First-principles data

* InCl [Cmcm], +0.75% biaxial strain in the (001) plane: DD-RSH-CAM calculated band gap 1.98 eV
* TaAl5 [Cm]: GAM calculated band gap 0.00 eV
* Te₂SbAsI₂ [Pm]: LDA calculated band gap 0.75 eV
* AlLa₂ [C2/c]: PBEsol calculated band gap 0.00 eV
* In₃GaAs₄ [Amm2]: HSE06 calculated band gap 0.57 eV [measured: In3GaAs4 (alloy, F-43m): band gap 0.57 eV (13 K, photoluminescence)]
* BiInO₃ [Cm]: MS2 calculated band gap 2.63 eV
* Ag₃Co₃SeS₅ [Cm]: r2SCAN calculated band gap 0.51 eV
* Dy₄Pt₄BiSb₃ [P4̄3m]: PBEsol calculated band gap 0.00 eV